DFT results

VTaCB (space group No. 187), at the lattice parameters of VTaCN by DFT-PBEsol => basal-plane ρλ 16.53 10⁻¹⁶ Ω m², ρλ along the c-axis 10.59 10⁻¹⁶ Ω m²
B8As7P (space group P3m1) by DFT-PBEsol => B_0 145 GPa
Sr₂PtZn (space group No. 160) by DFT-PBEsol => (ρλ)_avg over directions 21.49 10⁻¹⁶ Ω m², basal-plane ρλ 21.77 10⁻¹⁶ Ω m², ρλ along the c-axis 20.96 10⁻¹⁶ Ω m², polycrystalline Poisson's ratio ν (Hill average) 0.328, longitudinal sound velocity v_l (polycrystalline) 2.693 km s⁻¹, transverse wave speed c_T in a polycrystalline solid 1.364 km s⁻¹
CdS (space group No. 186), at 10 GPa by DFT-PBEsol => atomic volume 21.8 Å³/atom; vs experimental value: CdS (F-43m) at ambient pressure: volume 24.81 Å³/atom (diffraction)
WRuNi2 (space group I-4m2) by revTPSS => electronic density of states near the Fermi level (within about 0.2 eV) 0.874 states/eV per atom, Fermi velocity averaged over the Fermi surface 2.828 10⁵ m/s
TiCd₂ (space group No. 129), at the lattice parameters of TiAg₂ by DFT-PBEsol => calculated bandgap energy 0.00 eV
NaCuHgSnSe₄ (space group No. 82), biaxial ε_∥ = +2.4%, (110) plane by SevenNet-0 (machine-learned potential) => atomic volume 29.2 Å³/atom
Cu₂ZnBr₄ (space group No. 111) by DFT-r2SCAN => softest optical mode frequency at q = 0 (negative if unstable) 45.26 cm-1
Li₂InAlSeS₃ (space group No. 1) by PET-MAD-S 1.6 (machine-learned potential) => atomic volume 22.1 Å³/atom
BaZnGa₂Al (space group No. 119), ε_[001] = +2%, uniaxial by DFT-HSE06 => calculated bandgap energy 0.00 eV
Mg₂Be₄S₃Se₃ (space group No. 156) by DFT-r2SCAN => calculated bandgap energy 3.52 eV
InAl₄P₃As₂ (space group No. 44) by DFT (LDA) => atomic volume 21.8 Å³/atom
SrPbHf₂S₂O₄ (space group No. 8) by DFT-PBEsol => average nearest-neighbor distance around O (CN = 2) 2.077 Å, average nearest-neighbor distance around S (CN = 2) 2.564 Å
CaGa₂Al₂ (space group No. 129) by DFT-PBEsol => ΔE_f -0.33 eV atom⁻¹
NiRh₂ (space group No. 71), at the lattice parameters of IrRh₂ by HSE12s => calculated bandgap energy 0.00 eV
Sn4P7N (space group R3) by PET-OMAD-S (machine-learned potential) => ΔE_f 0.05 eV atom⁻¹